Computed values

When CuPt-ordered In0.5Ga0.5Sb (-2.4% (0001) biaxial strain) is calculated with PET-MAD-S 1.6 (machine-learned potential) (remark: without LO-TO splitting), the maximum zone-center phonon frequency (no LO-TO splitting) is 210 cm⁻¹.

When HgMg3S2Se2 (space group P3m1) is calculated with MACE-MPA-0 (machine-learned potential) (remark: without LO-TO splitting), the maximum zone-center phonon frequency (no LO-TO splitting) is 352 cm⁻¹.

We ran DFT (PBE) on cubic perovskite SnHfO3 (remark: without LO-TO splitting) and found that its maximum zone-center phonon frequency (no LO-TO splitting) is 552 cm⁻¹.

When SrAl4 (space group I4/mmm) is calculated with PET-MAD-S 1.6 (machine-learned potential) (remark: without LO-TO splitting), the maximum zone-center phonon frequency (no LO-TO splitting) is 356 cm⁻¹.

When LiAlTi2O6 (space group P4/mmm) is calculated with SevenNet-0 (machine-learned potential) (remark: without LO-TO splitting), the maximum zone-center phonon frequency (no LO-TO splitting) is 828 cm⁻¹.

When vacancy-ordered double perovskite Cs2PdBr6 (space group Fm-3m) is calculated with DFT (PBEsol) (remark: without LO-TO splitting), the maximum zone-center phonon frequency (no LO-TO splitting) is 256 cm⁻¹. Measurements on it find a highest zone-centre phonon of 255 cm⁻¹ (powder, far-infrared ATR peak).

When Mg2ZnCl6 (space group C2/m) (+1% (100) biaxial strain) is calculated with PBE+D3(BJ) (remark: without LO-TO splitting), the maximum zone-center phonon frequency (no LO-TO splitting) is 325 cm⁻¹.

We ran MACE-MPA-0 (machine-learned potential) on ordered Ta0.5Nb0.5N (space group P3m1) (remark: without LO-TO splitting) and found that its maximum zone-center phonon frequency (no LO-TO splitting) is 480 cm⁻¹.